Li₁₀Mg₉Ta₄O₂₄ (lithium magnesium tantalum oxide) in No. 1 / r2SCAN / bulk modulus: 127 GPa
Ta₃₆C₁₇ (tantalum carbide) in No. 164, NSP calculation / r2SCAN / energy of formation: -0.65 eV/atom
Co-Pt compound CoPt₃ in No. 221 / r2SCAN / energy of formation: -0.13 eV/atom
SiCl₂ in No. 62 / r2SCAN+rVV10 / volume: 27.2 Å³/atom; vs experimental value: SiCl2 (C2/c): volume 30.35 Å³/atom (293 K, diffraction)
Sc₂CoRhGe₂ (scandium cobalt rhodium germanide) in No. 11, (101̄) facet / r2SCAN / work function: 3.42 eV
Ga-Sn-Bi compound GaSnBi₂ in No. 122 / r2SCAN+rVV10 / energy of formation: 0.17 eV/atom
RhBe2Al in Fm-3m / r2SCAN / energy of formation: -0.43 eV/atom
Fe₄GeBAs in No. 127 / r2SCAN / net moment: 1.35 μB/atom
HgTe (mercury telluride) in No. 205 / r2SCAN+rVV10 / bulk modulus: 42 GPa; vs experimental value: HgTe (zincblende, F-43m): bulk modulus 43 GPa
Ba₃Al₁₂S₂₀ (barium aluminum sulfide) in No. 4, (100) facet / r2SCAN / adsorption energy of whole NH3 in r2SCAN: -1.65 eV
Y3AlO6 in R-3, (21-31) surface / r2SCAN / adsorption energy of whole H2 in r2SCAN: -0.18 eV
AlGeO₆As in No. 1 / r2SCAN / volume: 13.7 Å³/atom
CaTb₃Y₁₂N₁₆ (calcium terbium yttrium nitride) in No. 229 / r2SCAN / volume: 14.8 Å³/atom
Sc-Mn-Rh compound Sc₂MnRh in No. 225, interstitial H atom (Hᵢ) / r2SCAN / change of the cell's net moment with one H atom added: 0.06 μB / net moment lost on adding one H atom: -0.06 μB
Pt6SnBi in Cmcm / r2SCAN / shear modulus: 34 GPa / Young's modulus: 95 GPa
LiNiVO₄ (lithium nickel vanadium oxide) in No. 74 / r2SCAN / largest atomic moment: 1.61 μB / magnetisation: 0.00 T / lead of parallel spins over the best other order: -7 meV per magnetic atom
TiV₄O₁₂ (titanium vanadium oxide) in No. 148 / r2SCAN / density: 2.80 g/cm³ / energy above competing phases: 24 meV/atom / cohesive energy: 5.99 eV/atom
Ag₃As₂O₇ in No. 15 / r2SCAN / computed least direct gap: 0.32 eV
Sc2HfO5 in P-1, (-112) surface, against: GaAs / HSE06, as a correction to r2SCAN / ionisation energy by HSE06: 7.51 eV / electron affinity by HSE06: 1.79 eV
Al₇CsSb₄As₂Te₂ in No. 119 / r2SCAN+rVV10 / net moment: 0.00 μB/atom
MgBeC in P4/nmm, interstitial H / r2SCAN+rVV10, against HSE06's band edges / defect's donor level, below the conduction-band bottom: 1.26 eV / defect's acceptor level, above the valence-band top: 0.92 eV / defect's deepest level, from the nearer band edge: 0.92 eV / formation energy of interstitial H⁺ at the valence-band top: 1.26 eV
Y₆In₂HfN₉ (yttrium indium hafnium nitride) in No. 162, interstitial H atom (Hᵢ) / r2SCAN / binding energy of one added H atom: -0.78 eV / volume that one added H atom takes up: 3.8 Å³ / change of the cell's net moment with one H atom added: 0.00 μB
K₆BaTh₆F₃₀ (potassium barium thorium fluoride) in No. 148, (101̄1) facet / r2SCAN (remark: may be polar) / surface energy: 0.59 J/m2
La₁₀Os₇Ir₃Si₁₀ (lanthanum osmium iridium silicide) in No. 4 / r2SCAN / density: 9.16 g/cm³ / energy above competing phases: 77 meV/atom / cohesive energy: 6.22 eV/atom / states at Fermi level: 0.57 per eV per atom